According to r2SCAN, the Ru-Ir-Ag-Cu compound RuIrAgCu (P3m1) has a bulk modulus B of 205 GPa.
Experimentally, BN (hexagonal (h-BN), P63/mmc) has a smallest direct gap of 6.45 eV (film, doped, 300 K, photocurrent excitation spectroscopy). At the non-SCC DFTB (tight binding) level, w-BN (P63mc) (+1% biaxial strain in the (10-10) plane) shows a calculated min. direct gap of 8.527 eV.